DFT results

Ti₂Ga₆SiC in R-3m, wavelength: 532, thickness: 10 by PBEsol, for the best-conducting or the mean polarisation => energy of the lowest plasmon for the best-conducting or the mean polarisation 14.45 eV
Zr₂Cu in I4/mcm by r2SCAN => formation energy -0.11 eV/atom [experimental value: Zr2Cu (I4/mmm): formation enthalpy -32.85 kJ/mol (high-temperature calorimetry)]
Sc₂Ga₅Sn in P4/mmm by r2SCAN, from the optical spectrum => plasma energy of the free electrons 6.47 eV
strontium yttrium oxide in Pnma by r2SCAN => electronic permittivity by r2SCAN 3.86
LiCaN in Pnma by HSE06 => computed least direct gap 2.43 eV
ZrCl₂F in Cmcm by r2SCAN+D4 => least plasma energy over polarisations 0.03 eV, plasmonic quality −ε1/ε2 at 633 nm 0.00, reflectance at 633 nm 35 %, share of sunlight that a flat surface absorbs 70 %
LiTaN₂ in I4₁/amd by r2SCAN => electronic permittivity 9.94
ordered Na₀.₅Li₀.₅Bi in P4/mmm by PET-OMAD, quasi-harmonic to first order (on a structure that the potential relaxed and DFT didn't) => mean linear thermal expansion at 300 K by a learned potential 24.2 10⁻⁶/K, mean Grüneisen parameter at 300 K by a learned potential 1.47, thermal expansion along a at 300 K by a learned potential 17.4 10⁻⁶/K, thermal expansion along b at 300 K by a learned potential 17.4 10⁻⁶/K, thermal expansion along c at 300 K by a learned potential 37.9 10⁻⁶/K
Th₂BeAl₂Ge in Imm2 by r2SCAN => formation energy -0.56 eV/atom
LiRuAs in P4/nmm by isotropic Eliashberg theory in PBEsol => superconducting temperature by isotropic Eliashberg theory 0.0 K
Lu₂Ag₂CdSe₅ in C2/m by r2SCAN+rVV10 => magnetic moment 0.00 μB/atom
Hf2B2H in P-6m2 by rev-vdW-DF2 => volume 10.9 Å³/atom